According to MACE-MPA-0 (machine-learned potential), Co2 Fe3 in C2/m, No. 12 has an atomic volume of 11.7 A^3/atom.
According to PW91, N2 Ru1 Zr1 in P-6m2, No. 187 has an atomic volume of 11.3 A^3/atom.
According to PET-MAD-S 1.6 (machine-learned potential), molybdomenite (PbSeO3) has an atomic volume of 16.0 A^3/atom. Measurements on PbSeO3 (P21/m) find a volume of 16.00 Å³/atom (diffraction).
At the GGA-PBEsol level, O6 Pb2 Sn1 Ti1 in P4mm, No. 99 ((001) in-plane biaxial strain of -2%) shows an atomic volume of 13.2 A^3/atom.